Computed values

compound, observed, functional, remark, result
rhombohedral LaCuO3, -, DFT-LDA, doubtful: it includes the strain energy of another functional's geometry, formation energy -2.41 eV per atom
B4 ZnO, "band gap = 3.37 eV (powder, 10 K, photoluminescence)", DD-PBE0, -, theoretical smallest direct gap 2.935 eV